Simulation summary

compound, symmetry, system, method, remark, result, experiment
BeOsGe, I4mm, -, WC, -, calculated Eg^dir 1.324 eV, -
rhombohedral Ag3VS3Se, R3m, -, HSE06, -, calculated Eg^dir 1.879 eV, -
CsKTl2O2, Cm, -, HSE06, -, calculated Eg^dir 2.443 eV, -
monoclinic Cu2GeS3, -, "+1.5% biaxial strain in the (001) plane, other dimensions held", HISS, -, calculated Eg^dir 1.957 eV; E_strained − E_unstrained 4.607 meV atom⁻¹; half-trace of the in-plane stress tensor (compression negative) 2.567 GPa, unstrained Cu2GeS3 (Cc): band gap 1.59 eV (exciton photoluminescence)
cubic Ba2ZnSeO6, Fm-3m, -, HSE06, -, calculated Eg^dir 1.461 eV, -
orthorhombic ordered Sn0.1Ge0.3Si0.6, Imm2, -, GFN1-xTB (tight binding), doubtful: the gap is so narrow that the bands may be crossed or inverted, calculated Eg^dir 0.140 eV, -
monoclinic Sc2Te3, P21/m, -, revTPSS, -, calculated Eg^dir 0.468 eV, -
tetragonal Ga3BN2P2, P-4m2, -, LDA, -, calculated Eg^dir 0.256 eV, -
orthorhombic ordered Sc0.5In0.25Ga0.25N, Amm2, "-3.6% uniaxial strain along [100], other dimensions held", HSE06, -, calculated Eg^dir 3.087 eV, -
BeSe, P42/mnm, +2% uniaxial strain along [001], PBEsol0, -, calculated Eg^dir 4.612 eV; E_strained − E_unstrained 2.845 meV atom⁻¹; tension-positive uniaxial stress 2.731 GPa, "unstrained BeSe (zincblende, F-43m): smallest direct gap 5.5 eV (direct gap at zone centre)"
orthorhombic B5P2As2Sb, Imm2, -, HSE06, -, calculated Eg^dir 1.295 eV, -
monoclinic K2GeBr4, C2/m, "+1% biaxial strain in the (001) plane, other dimensions held", B3PW91, -, calculated Eg^dir 3.771 eV, -
orthorhombic O, Cmcm, -, r²SCAN+D4, -, calculated Eg^dir 1.282 eV, -
rhombohedral Sc4In3N7, R3m, -, HSE06, -, calculated Eg^dir 2.481 eV; harmonic average of the effective mass of holes over crystal directions 0.415 m_e, -
hexagonal LaHBr2, P63/mmc, -, evGW0@PBEsol, -, calculated Eg^dir 6.812 eV, -
BaGa2As2O7, R32, -, DD-RSH-CAM, -, calculated Eg^dir 7.340 eV, -